Simulation summary

Experiment gives LiBO2 (monoclinic, infinite BO2 chains, P21/c) a = 5.853, b = 4.346 Å (single crystal, P2_1/c setting, single-crystal XRD, on the paper's own axes). Experiment gives unstrained LiBO2 (P21/c) a density of 2.18 g/cm³. We ran DFT-PBEsol on LiBO2 (P2_1/c) (uniaxial [001] strain of -1.5%) and found that its lattice constant a is 5.873 Å, its lattice constant b is 4.371 Å, its lattice constant c is 6.309 Å, its density is 2.264 g/cm³, its mean distance to the nearest neighbour is 1.498 Å and its shortest distance from Li to its first shell of neighbours is 1.928 Å.
In the lab, Fe4NiMgO8 (alloy, Fd-3m) shows a saturation moment per atom of 0.2132 μB (nanostructure, 5 K, SQUID saturation magnetization). We ran BLYP on Fe4NiMgO8 (R3m) and found that its net magnetic moment is 1.38 μB per atom.
We ran rSCAN on Ti2HfBa3O9 (Amm2) and found that its mean electron effective mass is 0.94 electron masses.
We ran DFT (LDA) on TaW2CN2 (Amm2) and found that its density of states within about 0.2 eV of the Fermi level is 0.330 states/eV per atom.
When TiAl (P4/nmm) (-1.5% uniaxial strain along [100], other dimensions held) is calculated with vdW-DF-cx (remark: doubtful), the mean Fermi velocity is 2.719 10⁵ m/s.
We ran rVV10 on a sheet of SnPbSe2Te and found that its formation energy is -0.18 eV per atom.
When ordered Mg0.5Zn0.5O (P-4m2) (under 12 GPa) is calculated with AM05, the volume is 10.9 Å³ per atom.
We ran MACE-MPA-0 (machine-learned potential) on Pd2Ir2GeSi (P3m1) (ε_biax = +1.5% in the (10-10) plane) and found that its volume is 15.4 Å³ per atom.
We ran DFT-r2SCAN on Cs2TeBrF6 (Fm-3m) (same cell size and shape as Cs2SeBrF6) and found that its calculated band gap is 0.00 eV.
When a sheet of NbSSe is calculated with DFT (LDA) (remark: doubtful), the work function is 6.03 eV.
We ran GW (G₀W₀@PBE) on Ga4TeSe3 (P3m1) (+0.5% biaxial strain in the (0001) plane) and found that its calculated smallest direct gap is 1.044 eV.
When MnCuO2 (P-1) (+2.4% biaxial strain in (100), no Poisson relaxation) is calculated with DFT-PBEsol, the mean electron effective mass is 0.89 electron masses.